DFT results

According to r²SCAN, Ba2Ca2Cu3O8 (I4/mmm) has a volume of 13.2 Å³/atom.

At the r²SCAN level, WTcCo2B2 (Pmc21) shows a shear modulus of 185 GPa and a Young's modulus of 471 GPa.

According to r²SCAN, Nb12InSnSi4C6 (P-6) has a density of 7.28 g/cm³, an energy above competing phases of 96 meV/atom, a cohesive energy of 6.69 eV/atom and a states at Fermi level of 0.40 per eV per atom.

At the an optimally tuned hybrid with spin-orbit coupling level, NaSrCaInO4 (P2/c) shows a calculated band gap of 5.07 eV.

At the r2SCAN+U+rVV10 level, TlCu3O4 (P4/mmm) shows a calculated band gap of 0.00 eV.

At the BEEF-vdW level, MgIr2Si (Fm-3m) shows a net moment of 0.00 μB/atom.

At the r2SCAN+U level, Ni11V8O32 (P-1) shows a shear modulus of 61 GPa and a Young's modulus of 158 GPa.

At the r²SCAN level, Co2IrPd5Pt2 (P4/mmm) shows a shear modulus of 78 GPa and a Young's modulus of 208 GPa.

According to r²SCAN, the (130) Zr3Ni surface (Cmcm) (no spin) has a surface energy of 1.73 J/m2.

At the r²SCAN level, Mg5Zn3Ta4O18 (P3) shows an energy of formation of -2.80 eV/atom.

At the r²SCAN level, MgZrN2 (Fd-3m) shows a density of 5.18 g/cm³, an energy above competing phases of 16 meV/atom and a cohesive energy of 5.84 eV/atom.

In experiments on BaB2O4 (R3c), the volume is 13.70 Å³/atom (153 K, diffraction). According to r2SCAN+rVV10, beta-BBO (BaB2O4) has a volume of 13.5 Å³/atom.

According to r²SCAN, Gd8V7O24 (P-1) has a density of 7.33 g/cm³, an energy above competing phases of 26 meV/atom and a cohesive energy of 6.67 eV/atom.

According to r²SCAN, the neutral v_N defect in Ti4NbN5 (I4/mmm) (N-rich) has a defect formation energy of 1.66 eV.

According to r²SCAN, SrCe2O4 (Pnma) (remark: the magnetic order is undecided) has a net moment of 0.29 μB/atom.

According to HSE06, B2SO6 (I-42m) has a calculated least direct gap of 8.24 eV.